DFT results

| Formula | Symmetry | System | Method | Remark | Result | experimental value |
|---|---|---|---|---|---|---|
| In2AlBP4 | I-42m, No. 121 | - | HSE06 hybrid DFT | - | calculated band gap Eg 1.8 eV | - |
| Fr2NaTl3Cl6 | Amm2, No. 38 | - | DFT (PBEsol) | - | lowest Γ-point phonon frequency excluding acoustic modes (imaginary reported as negative) -100.3 1/cm; mean electronic dielectric constant ε∞ 3.328; zero-frequency electronic refractive index (directional average) 1.824 | - |
| Ba6SnGeO2 | Fm-3m | - | MACE-MPA-0 (machine-learned potential) | - | bulk elastic modulus 42 GPa | - |
| La3CuSnSe7 | P63, No. 173 | - | PET-MAD-S 1.6+D3(BJ) (machine-learned potential) | - | lowest Γ-point phonon frequency excluding acoustic modes (imaginary reported as negative) 26.62 1/cm | - |
| nitrosyl fluoride | P212121, No. 19 | - | HSE06+D3(BJ) | doubtful: it relaxed to a cell whose proportions differ from the given one's by over 8%; without LO-TO splitting | top zone-centre optical mode 2065 1/cm | - |
| BaMnSb | P4/nmm, No. 129 | - | PBEsol+SOC | not the ground state | calculated band gap Eg 0.0 eV | - |
| BaAu2O4 | I41/a | - | rev-vdW-DF2 | - | volume 15 Å^3/atom | volume = 15.14 Å³/atom (diffraction) |
| Cd4SSe2Te | R3m, No. 160 | - | DFT-LDA | - | calculated band gap Eg 0.0 eV | - |
| Co2Ni2GeSi | P4mm | - | DFT (PBEsol) | without LO-TO splitting | top zone-centre optical mode 442 1/cm | - |
| ZrVAl2 | P4/mmm, No. 123 | - | r2SCAN meta-GGA | - | crystal density 4.908 g/cc; average distance from each atom to its closest neighbor 2.766 angstrom; cell parameter a 2.849 angstrom; c lattice constant 8.176 angstrom; average Zr-site bond length (12 nearest neighbors) 2.955 angstrom | - |
| Li5PS | P4/mmm, No. 123 | - | r2SCAN meta-GGA | - | hole conductivity effective mass (directional harmonic mean) 0.455 m_e | - |
| KNaLi2Te2 | P4mm, No. 99 | - | DD-r²SCANH | - | calculated minimum direct band gap 3.617 eV | - |
| CsH2As | C2, No. 5 | - | DFT-LDA | - | CBM effective mass 0.40 m_e | - |
| YCo2Si2 | I4/mmm, No. 139 | - | PBEsol+DMFT | - | largest long-lived d-shell local moment in the paramagnetic state 0.144 μB; largest instantaneous d-shell moment m_inst 1.374 μB; quasi-particle mass in units of the bare band mass 1.250 | - |
| Pt3Pb | Pm-3m | on the lattice of Pt3Al | OFR2 | - | density of states within about 0.2 eV of the Fermi energy 0.251 states/eV per atom; average Fermi velocity 3.608 10⁵ m/s | - |
| CaLaRhNi | Amm2 | - | optB88-vdW | doubtful: it includes the strain energy of another functional's geometry | formation energy from the elements -0.5 eV/atom | - |
| YHfTiIr2 | F222, No. 22 | - | HISS | - | density of states within about 0.4 eV of the Fermi energy 0.641 states/eV per atom; ω_max(Γ) of the simulation cell 293.9 1/cm | - |
| CoNiCu | P4mm | - | vdW-DF-cx | doubtful: it includes the strain energy of another functional's geometry | formation energy from the elements 0.1 eV/atom | - |
| YAlB | Cmcm, No. 63 | - | AM05 | - | volume 17 Å^3/atom | - |
| thortveitite-type indium disilicate | - | -0.8% uniaxial strain along [010] | r2SCAN meta-GGA | - | distance from In to its farthest first-shell neighbor 2.253 angstrom; average transverse strain 0.253 % | - |
| KTlCl4 | I41/a, No. 88 | - | DFT (PBEsol) | - | volume 30 Å^3/atom | volume = 30.33 Å³/atom (diffraction) |
| In2GaAl3P6 | P-4m2, No. 115 | - | AK13 | - | mean electronic dielectric constant ε∞ 7.264; zero-frequency electronic refractive index (directional average) 2.695 | - |
| Hg4SnSe3Te2 | R3m | - | r2SCAN meta-GGA | without LO-TO splitting | top zone-centre optical mode 153 1/cm | - |
| La3Zn2Ga | P4/mmm, No. 123 | - | r²SCAN+SOC | - | density of states within about 0.2 eV of the Fermi energy 1.034 states/eV per atom | - |
| La5Al | Cmmm, No. 65 | - | HSE06 hybrid DFT | doubtful: it includes the strain energy of another functional's geometry | formation energy from the elements -0.1 eV/atom | - |
| Na4SeS | P4/mmm, No. 123 | - | GW (G0W0 from r²SCAN) | - | calculated band gap Eg 4.1 eV | - |
| TaTi4Al5 | P4/mmm, No. 123 | - | HSE06 hybrid DFT | - | calculated band gap Eg 0.0 eV | - |
| Sb3Al2N5 | I-4m2, No. 119 | - | DFT (PBEsol) | - | density of states within about 0.2 eV of the Fermi energy 0.230 states/eV per atom | - |
| α-silicon nitride | - | +3% biaxial strain in the (11-20) plane | HSE06 hybrid DFT | - | calculated band gap Eg 6.1 eV | unstrained Si3N4 (P31c): optical gap = 5.6 eV (powder, diffuse reflectance edge) |
| Al2Te5 | Cmc21, No. 36 | +1% biaxial strain in the (001) plane | HSE06+D3 | without LO-TO splitting | top zone-centre optical mode 391 1/cm | - |
| Rh2ZnAl | P4/mmm | - | r2SCAN meta-GGA | - | intrinsic resistivity at 300 K 3 μΩ cm | - |
| Zn2Ge2P3Sb | C2 | -3.6% uniaxial strain along [010], other dimensions held | HSE06 hybrid DFT | - | average distance from each atom to its closest neighbor 2.361 angstrom; shortest bond length from Sb to its first coordination sphere 2.564 angstrom; distance from Sb to its farthest first-shell neighbor 2.571 angstrom | - |